DFT results

r2SCANh run on Mg3Al2Si3O12 in Ia-3d finished: C33 = 308 GPa, C44 = 95.1 GPa, C66 = 95.1 GPa; vs measured: C44 = 90 GPa (pyrope, garnet, single crystal, 298 K)
PBE+D3 run on double perovskite Cs2NaFeCl6 in Fm-3m, No. 225 finished: E_form = -1.66 eV/atom
RPBE run on V2CAs in P63/mmc finished: longitudinal sound speed = 7.20 km/s, shear wave velocity = 4.10 km/s, Debye temperature θD = 587 K; vs measured: Debye temperature = 444 K (211 MAX phase, calorimetric)
hybrid DFT (HSE06) run on LuAu2 in I4/mmm finished: cell volume per atom = 20.0 Å³ per atom
G0W0@HSE06 run on B4C in Cm, No. 8, using the r²SCAN-relaxed structure finished: calculated smallest valence-to-conduction band separation at the same k-point = 4.56 eV; vs measured: B4C (icosahedral, R-3m): band gap = 2.0 eV
vdW-DF3-opt2 run on FeBr2 in P-3m1, No. 164 (remark: in its own antiferromagnetic order) finished: total magnetic moment per atom = 0.00 Bohr magnetons per atom; vs measured: saturation moment per atom = 1.416 μB (in a saturating field, 4.2 K, magnetization above the metamagnetic transition at 3.15 T)
hybrid DFT (HSE06) run on cubic Laves phase YFe2 finished: a = 7.549 Å; vs measured: a = 7.363 Å (MgCu2 type (C15))
LAK run on Li2MoO3(TeO3) in P21/c, No. 14 finished: cell volume per atom = 12.6 Å³ per atom; vs measured: volume = 12.17 Å³/atom (293 K, diffraction)
MS2 run on CoS2 in Pa-3 finished: a = 5.535 Å; vs measured: a = 5.535 Å (pyrite)
HSEsol run on spinel ZnSc2S4 finished: a = 10.413 Å; vs measured: a = 10.483 Å (spinel)
DFT (r2SCAN) run on Na3Li(SO4)2·6H2O in R3c, No. 161 finished: calculated smallest valence-to-conduction band separation at the same k-point = 5.94 eV
vdW-DF-cx run on cubic BaF2 finished: a = 6.171 Å; vs measured: a = 6.18 Å (CaF2 type (C1))